r2SCAN run on Ti3Mo2Ga2C4 (space group R-3m) finished: net spin moment = 0.00 μB per atom
r2SCAN run on rhombohedral lanthanum aluminate (remark: without LO-TO splitting) finished: highest-frequency Γ mode without LO–TO splitting = 767 cm^-1
r2SCAN run on LuNiIn (space group P-62m) finished: atomic volume = 19.0 A^3/atom
HSE06 run on Ag3NbSe4 (space group P-43m) finished: calculated bandgap energy = 2.18 eV
rev-vdW-DF2 run on K2HfI6 (space group P-3) finished: formation energy from the elements = -1.17 eV/atom
r2SCAN run on UNi₂Si₂ (space group I4/mmm) finished: mass per unit volume = 9.15 g/cm³, formation energy with respect to competing phases = -95 meV/atom, cohesive energy (E_coh) = 5.52 eV/atom, density of states at the Fermi level = 0.56 per eV per atom
r2SCAN run on calcium magnesium metasilicate (space group P1) finished: formation energy from the elements = -3.14 eV/atom [observed: CaMgSi2O6 (diopside, C2/c): formation enthalpy -3200.6 kJ/mol (298 K)]
r2SCAN run on wurtzite-derived Zn₃MoN₄ finished: atomic volume = 12.1 A^3/atom [observed: volume 12.33 Å³/atom (295 K, diffraction)]
r²SCAN+rVV10 run on Ba₂ZnCl₆ (space group P2₁) finished: atomic volume = 29.4 A^3/atom
r2SCAN run on Mo₅AlSi₉ (space group I4), non-spin-polarized finished: mass per unit volume = 6.22 g/cm³, cohesive energy (E_coh) = 5.37 eV/atom, density of states at the Fermi level = 0.313 per eV per atom
r2SCAN run on SnSi10N12 (space group I-43m) finished: formation energy from the elements = -1.09 eV/atom
HSE06 run on Rb₂Sn₂O₃ (space group I2₁3) finished: calculated bandgap energy = 2.12 eV
r²SCAN+rVV10 run on HgSO4 (space group I41/amd) finished: atomic volume = 12.8 A^3/atom [observed: HgSO4 (Pmn21): volume 12.59 Å³/atom (diffraction)]
r2SCAN run on glaserite-type K₃YV₂O₈ finished: formation energy from the elements = -2.80 eV/atom
HSE06 defect energies with mass action run on crystal of WS₂ with niobium doping of 10^20.7 per cm³, thermally annealed at 600 °C following 1100 °C growth at anion share 1 under hydrogen at 10^−4 bar (remark: hydrogen from H2 or its compound with the anion, whichever gives it the lower chemical potential) finished: log₁₀ of the hole density in cm⁻³ = 20.70, chemical-potential supersaturation = 0.143 eV
r2SCAN run on Zr₃PbH₅ (space group P4/nmm) finished: net spin moment = 0.00 μB per atom
r2SCAN run on CaMg₂F₆ (space group P-31m) finished: net spin moment = 0.00 μB per atom
Our DFT code (PBEsol) run on GaAs: GaAs with 1 B and 2 H added, and 1 Ga removed, in charge state −2, structure fe81fb finished: energy referenced to the starting point = 0.00 eV
r²SCAN+rVV10 run on ThSnI₆ (space group P2₁/m) finished: mass per unit volume = 6.07 g/cm³, formation energy with respect to competing phases = -5 meV/atom, cohesive energy (E_coh) = 3.39 eV/atom
VASP (PBEsol with hybrid band edges) run on MoSe2, doped with 10^20 cm⁻³ Nb, grown at 1100 °C with anion share 0.7 (remark: an upper limit) finished: log₁₀ of the charge carried by compensating defects in e per cm³ = 12
PBE run on LaMg₂Ir₃ (space group P6/mmm) finished: mass per unit volume = 11.22 g/cm³, formation energy with respect to competing phases = 169 meV/atom, cohesive energy (E_coh) = 5.22 eV/atom, density of states at the Fermi level = 0.69 per eV per atom
HSE06+D3 run on rosiaite-type lead metaantimonate finished: calculated lowest direct bandgap = 3.80 eV, mass per unit volume = 7.04 g/cm³, formation energy with respect to competing phases = -74 meV/atom
r2SCAN run on Ni₂CuSb (space group Fm-3m) finished: net spin moment = 0.00 μB per atom
HSE06, with the vacuum from r²SCAN+rVV10 run on PbGeP₂S₆ (space group P2₁), (10-1) surface finished: ionization potential from the HSE06 hybrid functional = 6.26 eV, depth of the HSE06 conduction band edge below the vacuum level at the most stable surface = 3.63 eV
r2SCAN run on Zn3AsI3 (space group Pm) finished: formation energy from the elements = -0.55 eV/atom
r2SCAN run on calcium nitride hydride (space group Fd-3m) finished: atomic volume = 15.9 A^3/atom [observed: volume 16.28 Å³/atom (293 K, diffraction)]
PBEsol against the same mixture run on dichromium nitride (space group P-31m), compare: mixture finished: PBEsol energy relative to the mixture of competing phases = -141 meV/atom
PBE run on CaAuSb (space group P6₃/mmc), (10-13) surface finished: surface energy per unit area = 0.52 J/m²
PBE run on cubic antiperovskite Ba₃SbN, (110) surface finished: ionization potential = 1.64 eV
r²SCAN+rVV10 run on tin disulfide (space group Fd-3m), (100) surface finished: surface energy per unit area = 0.52 J/m²
VASP (LDA) run on 40 nm of Si with 5×10²⁰ cm⁻³ As on 1×10¹⁸ cm⁻³ B, after 0.0013 s at 1250 °C with 5 times the interstitials finished: sheet resistivity = 135 Ω/sq, active dopant concentration at the surface = 27.9 10¹⁹ cm⁻³
r2SCAN run on HfNF (space group P2₁3) finished: formation energy from the elements = -2.60 eV/atom